DFT results

r2SCAN run on orthorhombic Cr₆B [Cmcm] finished: mean atomic volume = 11.9 Å3/atom
AMSET (on r2SCAN's bands) run on Cs2PtI6 [Fm-3m], light: sun, lifetime: 1, gap: HSE06, bands: semilocal finished: electron drift mobility in the PV cell = 32.4 cm²/(V s), μ_h in the photovoltaic cell = 7.4 cm²/(V s)
r2SCAN+rVV10 run on rhombohedral copper(II) sulfide (CuS) [R-3m] finished: E_form = -0.28 eV per atom; vs expt.: CuS (hexagonal, P63/mmc): formation enthalpy -53 kJ/mol
r2SCAN run on PdRu2O4 [P21/c] finished: E_form = -0.86 eV per atom
r2SCAN+U+rVV10 run on orthorhombic K₄AgCuSiF₁₂ [Immm] finished: mean atomic volume = 14.6 Å3/atom
r2SCAN run on monoclinic palladium aluminate (PdAl₂O₄) [C2/m] finished: E_form = -2.46 eV per atom
r2SCAN+U run on orthorhombic Cr₂Si₅O₁₂ [F222] finished: mean atomic volume = 13.7 Å3/atom
r2SCAN run on BaFe2Al9 [P6/mmm] finished: computed energy gap = 0.00 eV; vs expt.: band gap 0 eV (hexagonal BaFe2Al9 type, metallic, no gap)
r2SCAN run on hexagonal MgPtGa [P6₃/mmc] finished: mean atomic volume = 16.1 Å3/atom
r2SCAN run on tetragonal V₅Rh₃ [P-4m2] finished: net spin moment = 0.07 μ_B/atom
PBEsol run on orthorhombic NbNiAs [Pnma], (210) surface, spin polarisation off finished: surface energy per unit area = 1.67 J/m^2
r2SCAN run on orthorhombic Mn₂RuP₃ [Pnma] finished: ρ_calc = 6.49 g cm⁻³, formation energy with respect to competing phases = 26 meV/atom, cohesive energy = 4.41 eV per atom, electronic DOS g(E_F) = 0.25 per eV per atom
r2SCAN run on orthorhombic gold difluoride (AuF₂) [Immm] finished: mean atomic volume = 16.3 Å3/atom
r2SCAN run on orthorhombic Y₆Co₃Ni [Pmn2₁] finished: E_form = -0.09 eV per atom
r2SCAN+U run on TiRuO4 [I41/a] finished: largest atom-resolved magnetic moment = 0.99 Bohr magnetons, saturation magnetisation μ_0M_s = 0.00 T, energy of the lowest non-ferromagnetic order relative to the ferromagnetic state = -152 meV per magnetic atom
r2SCAN+rVV10 run on rocksalt silver iodide finished: ρ_calc = 6.97 g cm⁻³, formation energy with respect to competing phases = 13 meV/atom, cohesive energy = 2.57 eV per atom; vs expt.: AgI (iodargyrite, P63mc): density 5.69 g/cm³ (measured specific gravity); AgI (phase not stated): cohesive energy 453.23 kJ/mol (enthalpy of atomisation at 298.15 K)
r2SCAN run on orthorhombic FrWCl₇ [P2₁2₁2₁] finished: ρ_calc = 4.09 g cm⁻³, formation energy with respect to competing phases = 86 meV/atom
r2SCAN run on monoclinic ScHf₂N [P2/m] finished: mean atomic volume = 16.9 Å3/atom
r2SCAN run on monoclinic MoNi₂Si₂ [P2₁/c] finished: mean atomic volume = 11.9 Å3/atom
r2SCAN+U run on orthorhombic LaCo₂AlO₅ [Cmcm] finished: mean atomic volume = 10.9 Å3/atom
r2SCAN run on orthorhombic Ti₁₇CrAl₆ [Amm2] finished: ρ_calc = 4.30 g cm⁻³, formation energy with respect to competing phases = 20 meV/atom, cohesive energy = 4.63 eV per atom, electronic DOS g(E_F) = 0.45 per eV per atom
r2SCAN+U+rVV10 run on monoclinic Ni₃SnO₅ [Pm] finished: E_form = -1.45 eV per atom
AMSET (on r2SCAN's bands) run on monoclinic Zn₂BeIn₄Te₉ [C2], light: sun, lifetime: 1, gap: HSE06, bands: semilocal finished: electron drift mobility in the PV cell = 68.1 cm²/(V s), μ_h in the photovoltaic cell = 84.6 cm²/(V s)
r2SCAN+rVV10 run on monoclinic InHfSbS₅ [P2₁/m] finished: computed energy gap = 1.42 eV
r2SCAN+rVV10 run on orthorhombic Cd₂AlAsS₂ [Imm2] finished: mean atomic volume = 24.0 Å3/atom
r2SCAN run on orthorhombic CrRuAl₃ [Cmmm] finished: largest atom-resolved magnetic moment = 3.18 Bohr magnetons, saturation magnetisation μ_0M_s = 0.00 T, absolute value of the spin polarization at E_F = 0.00 %, energy of the lowest non-ferromagnetic order relative to the ferromagnetic state = -136 meV per magnetic atom
r2SCAN run on triclinic Cs₇(CN)Cl₆ [P1] finished: B_0 = 18 GPa
r2SCAN+rVV10 run on triclinic BiNb₂O₇ [P-1] finished: E_form = -2.40 eV per atom
diffusion Monte Carlo on cohesion (with LDA's fixed nodes) run on monoclinic B₂SF₄ [C2] finished: diffusion Monte Carlo cohesive energy = 5.05 eV per atom
r2SCAN run on HfTaN3 [Pcca] finished: ρ_calc = 10.99 g cm⁻³, formation energy with respect to competing phases = -34 meV/atom
r2SCAN run on Ta6Co7 [R-3m] finished: E_form = -0.13 eV per atom
r2SCAN run on rhombohedral V₂Rh₅Ga₂Al [R-3m] finished: ρ_calc = 9.50 g cm⁻³, formation energy with respect to competing phases = 60 meV/atom, cohesive energy = 5.25 eV per atom, electronic DOS g(E_F) = 0.63 per eV per atom